O3-NaO2Sc in R-3m was studied in DFT-PBEsol, where its lattice parameter a equals 3.151 Å, its lattice parameter c equals 16.23 Å, its mass per unit volume equals 3.570 g/cm3, its average distance from each atom to its closest neighbor equals 2.201 Å, its minimum distance from O to its nearest neighbors equals 2.127 Å and its maximum distance from O to its first-shell neighbors equals 2.127 Å. Experimentally, it has a = 3.166, c = 16.27 Å (diffraction).

Within DFT-PBEsol, Sc4AlInN6 in C2/m (+1% uniaxial strain along [010]) is found to have a lattice parameter a of 5.454 Å, a b of 9.462 Å, a lattice parameter c of 5.446 Å, a mass per unit volume of 5.083 g/cm3, an average distance from each atom to its closest neighbor of 2.166 Å and a minimum distance from N to its nearest neighbors of 2.060 Å.

Within DFT-PBE, trigonal zirconium niobium molybdenum nitride ZrNb3Mo2N6 in P3m1 is found to have a lattice parameter a of 2.936 Å, a lattice parameter c of 17.45 Å, a mass per unit volume of 8.230 g/cm3, an average distance from each atom to its closest neighbor of 2.214 Å, a minimum distance from Nb to its nearest neighbors of 2.204 Å and a maximum distance from Nb to its first-shell neighbors of 2.254 Å.

Within DFT-PBE, monoclinic GeHf2Si3Ti2 in Pm is found to have a lattice parameter a of 5.168 Å, a b of 3.744 Å, a lattice parameter c of 6.791 Å, a mass per unit volume of 7.705 g/cm3, an average distance from each atom to its closest neighbor of 2.566 Å and an interaxial angle β in the conventional cell of 90.89 degrees.

cinnabar-type HgSe in P3221 was studied in PBE+D3(BJ), where its lattice parameter a equals 4.288 Å, its lattice parameter c equals 9.772 Å, its mass per unit volume equals 8.949 g/cm3 and its average distance from each atom to its closest neighbor equals 2.552 Å. In experiments on HgSe (zincblende, F-43m), the density is 8.24 g/cm³.

Fe4Mn3SnO12 in C2/m was studied in PBE+U, where its lattice parameter a equals 10.65 Å, its b equals 7.564 Å, its lattice parameter c equals 7.510 Å and its interaxial angle β in the conventional cell equals 134.8 degrees.

Within DFT-PBE, zircon-type BiO4V (-1.2% uniaxial strain parallel to [110]) is found to have a lattice parameter a of 7.388 Å, a lattice parameter c of 6.486 Å, a mass per unit volume of 6.079 g/cm3, an average distance from each atom to its closest neighbor of 1.844 Å, a minimum distance from V to its nearest neighbors of 1.729 Å and a maximum distance from V to its first-shell neighbors of 1.729 Å. Experiment gives unstrained BiO4V (dreyerite, I41/amd) a density of 6.25 g/cm³ (X-ray). Experiment gives unstrained BiO4V (I41/amd) a = 7.303, c = 6.584 Å (diffraction).

Within DFT-PBE, Ru2B3 in P63/mmc is found to have a lattice parameter a of 2.917 Å, a lattice parameter c of 12.82 Å, a mass per unit volume of 8.245 g/cm3 and an average distance from each atom to its closest neighbor of 2.055 Å. When Ru2B3 (P63/mmc) is measured, a = 2.905, c = 12.81 Å (hexagonal) and the density is 8.32 g/cm³ (hexagonal, theoretical density from lattice).

Within DFT-PBEsol, trigonal cadmium magnesium sulfide Cd2MgS3 in P3m1 (+1.2% biaxial strain parallel to (0001)) is found to have a lattice parameter a of 4.136 Å, a lattice parameter c of 9.869 Å, a mass per unit volume of 3.923 g/cm3, an average distance from each atom to its closest neighbor of 2.494 Å, a minimum distance from Cd to its nearest neighbors of 2.528 Å and a maximum distance from Cd to its first-shell neighbors of 2.534 Å.

monoclinic AlB7N8 in Cm (under an applied pressure of 4 GPa) was studied in PBE+D3(BJ), where its lattice parameter a equals 12.55 Å, its b equals 2.558 Å, its lattice parameter c equals 8.960 Å, its mass per unit volume equals 2.649 g/cm3, its average distance from each atom to its closest neighbor equals 1.458 Å and its minimum distance from N to its nearest neighbors equals 1.381 Å.

Within DFT-PBE, monoclinic scandium aluminum oxide ScAlO3 in C2/m is found to have a lattice parameter a of 11.04 Å, a b of 3.023 Å, a lattice parameter c of 6.636 Å, a mass per unit volume of 3.733 g/cm3, an average distance from each atom to its closest neighbor of 1.928 Å and an interaxial angle β in the conventional cell of 105.4 degrees. Experimentally, ScAlO3 (perovskite, Pnma) has a density of 4.28 g/cm³.

SnGeSi in Cm (-1.6% biaxial strain in the (001) plane) was studied in DFT-PBE, where its lattice parameter a equals 13.70 Å, its b equals 4.139 Å, its lattice parameter c equals 6.007 Å, its mass per unit volume equals 4.718 g/cm3, its average distance from each atom to its closest neighbor equals 2.462 Å and its minimum distance from Si to its nearest neighbors equals 2.342 Å.

Within DFT-PBE, zinc-blende InN (+2% uniaxial strain parallel to [111]) is found to have a lattice parameter a of 5.057 Å, a mass per unit volume of 6.618 g/cm3, an average distance from each atom to its closest neighbor of 2.186 Å, a minimum distance from In to its nearest neighbors of 2.186 Å, a maximum distance from In to its first-shell neighbors of 2.201 Å and a strain averaged over the two transverse directions of -0.454 %. When unstrained InN (3C, F-43m) is measured, a = 4.98 Å (298 K). When unstrained InN (cubic, F-43m) is measured, the density is 6.97 g/cm³ (X-ray).

Within DFT-PBEsol, tetragonal copper zinc tin selenide Cu2ZnSnSe4 in I-42m (+0.8% biaxial strain parallel to (001)) is found to have a lattice parameter a of 5.710 Å, a lattice parameter c of 11.21 Å, a mass per unit volume of 5.696 g/cm3, an average distance from each atom to its closest neighbor of 2.426 Å, a minimum distance from Zn to its nearest neighbors of 2.465 Å and a maximum distance from Zn to its first-shell neighbors of 2.465 Å. In the lab, unstrained Cu2ZnSnSe4 (I-42m) shows a = 5.688, c = 11.401 Å (powder XRD). In the lab, unstrained Cu2ZnSnSe4 (stannite, I-42m) shows a density of 5.675 g/cm³ (300 K, X-ray).

double perovskite Ba2MoO6Zn was studied in DFT-PBEsol, where its lattice parameter a equals 8.092 Å, its mass per unit volume equals 6.669 g/cm3 and its average distance from each atom to its closest neighbor equals 2.132 Å. Measurements on it find a = 8.103 Å.

Within DFT-PBEsol, perovskite SrTaNO2 in I4/mcm (+2.4% biaxial strain in the (001) plane) is found to have a lattice parameter a of 5.729 Å, a lattice parameter c of 8.116 Å, a mass per unit volume of 7.844 g/cm3, an average distance from each atom to its closest neighbor of 2.161 Å, a minimum distance from Ta to its nearest neighbors of 2.029 Å and a maximum distance from Ta to its first-shell neighbors of 2.052 Å. When unstrained SrTaNO2 (tetragonal perovskite, I4/mcm) is measured, a = 5.703 Å (powder, X-ray Rietveld refinement).